DFT results

* potassium copper fluoride (K2CuF6) in I4/mmm, tetragonal: r2SCAN density 3.23 g/cc, energy above the lowest-energy combination of other phases -33 meV per atom, cohesion energy 3.42 eV atom⁻¹
* NbOCl2 in P21/c: r2SCAN+rVV10 E_f -2.13 eV atom⁻¹; vs lab value: NbOCl2 (C2): formation enthalpy -2.01 eV/atom
* Lu2(CN2)3 in R32, rhombohedral: r2SCAN+D3 density 4.73 g/cc, energy above the lowest-energy combination of other phases 47 meV per atom
* HfFe5 in F-43m: PBE E_f -0.17 eV atom⁻¹
* RbBe2(BO3)F2 in R-3c, rhombohedral: r2SCAN high-frequency dielectric constant ε∞ (r2SCAN) 2.16
* NdVO4 in I41/amd: r2SCAN (remark: 4f moments left out) total magnetic moment per atom 0.00 Bohr magnetons per atom
* SrBe2P2 in P-3m1: r2SCAN density 3.20 g/cc, cohesion energy 4.03 eV atom⁻¹
* cesium copper fluoride (CsCuF3) in Cmcm, orthorhombic: r2SCAN (remark: the magnetic order is undecided) total magnetic moment per atom 0.20 Bohr magnetons per atom
* titanium tin sulfide (TiSnS3) in P2_1/m, monoclinic: r2SCAN+rVV10 density 3.84 g/cc, cohesion energy 4.59 eV atom⁻¹
* HgTe in F-43m: r2SCAN+rVV10 density 7.84 g/cc, cohesion energy 1.78 eV atom⁻¹, N(EF) 0.005 per eV per atom; vs lab value: density 8.17 g/cm³, cohesive energy 1.6 eV per atom (298 K)
* terbium oxide (Tb2O3) in R-3c, rhombohedral: r2SCAN cell volume per atom 14.8 Å³ per atom; vs lab value: Tb2O3 (C2/m): volume 14.19 Å³/atom (diffraction)
* indium niobium sulfide (InNbS2) in P-6m2, hexagonal: r2SCAN+rVV10 (remark: the crystal is unstable) ΔE_rxn for S(s) loss 1.35 eV per S atom
* SrSi2S5 in Fd-3m, cubic: r2SCAN total magnetic moment per atom 0.00 Bohr magnetons per atom
* Mg2Ni6BH in P4/mmm: r2SCAN cell volume per atom 10.4 Å³ per atom
* ZrFeCo2 intermetallic in Fm-3m, cubic: r2SCAN total magnetic moment per atom 1.45 Bohr magnetons per atom
* niobium nitride (Nb5N6) in P6_3/mcm, hexagonal: r2SCAN E_f -1.28 eV atom⁻¹
* scandium nickel arsenide (ScNiAs) in P6_3mc, hexagonal, no spin: r2SCAN density 6.41 g/cc, cohesion energy 4.91 eV atom⁻¹, N(EF) 0.084 per eV per atom
* lanthanum niobium rhenium oxide (LaNbReO6) in C2/m, monoclinic: r2SCAN E_f -2.75 eV atom⁻¹
* Cu3PS4 in Pmn2_1, orthorhombic: r2SCAN+rVV10 density 4.29 g/cc, cohesion energy 3.91 eV atom⁻¹
* TiTaC2 in I41/amd: r2SCAN E_f -0.91 eV atom⁻¹
* scandium zirconium nitride (ScZr3N5) in Cm, monoclinic: r2SCAN total magnetic moment per atom 0.00 Bohr magnetons per atom
* Ta3As2Te2 in R3m: r2SCAN+rVV10 density 10.59 g/cc, energy above the lowest-energy combination of other phases 34 meV per atom, cohesion energy 5.69 eV atom⁻¹, N(EF) 0.40 per eV per atom
* Cs5MnS3I in P1: PBE total magnetic moment per atom 0.00 Bohr magnetons per atom
* calcium lead chloride (Ca2PbCl6) in R-3m, rhombohedral: DD-RSH-CAM with spin-orbit coupling calculated DD-RSH-CAM minimum direct gap minus fundamental gap 0.29 eV
* barium bismuth niobium oxide (Ba2Bi2Nb3O12) in I4/mmm, tetragonal: r2SCAN E_f -2.64 eV atom⁻¹
* europium osmium silicide (EuOs2Si2) in I4/mmm, tetragonal: r2SCAN total magnetic moment per atom 1.39 Bohr magnetons per atom
* PdHg in Pnma: r2SCAN total magnetic moment per atom 0.00 Bohr magnetons per atom
* Mn3TeO6-II: r2SCAN maximum atomic magnetic moment μ_max 4.14 μB, Js 0.00 T, energetic preference for ferromagnetism over the lowest-lying alternative ordering -42 meV per magnetic atom
* cesium germanide (Cs4Ge9) in I4mm, tetragonal: r2SCAN density 4.09 g/cc, energy above the lowest-energy combination of other phases -20 meV per atom, cohesion energy 3.11 eV atom⁻¹
* actinium nickel palladium oxide (Ac2NiPdO6) in R-3, rhombohedral, element: Ni: PBEsol+U+V (U and V by linear response) PBEsol+U+V band gap 2.00 eV
* chalcopyrite AgAlS2 in I-42d, tetragonal: G0W0 with the Wannier-Mott model (from r2SCAN) (remark: with the Wannier-Mott model standing in for that equation) calculated G0W0+BSE optical gap 3.40 eV; vs lab value: band gap 3.19 eV (the energy of the direct band-edge exciton, at 300 K, by thermoreflectance spectroscopy, on a single crystal)
* lithium nickel chloride (Li6NiCl8) in Fm-3m, cubic: r2SCAN+rVV10 shear modulus 23 GPa, Young's modulus 56 GPa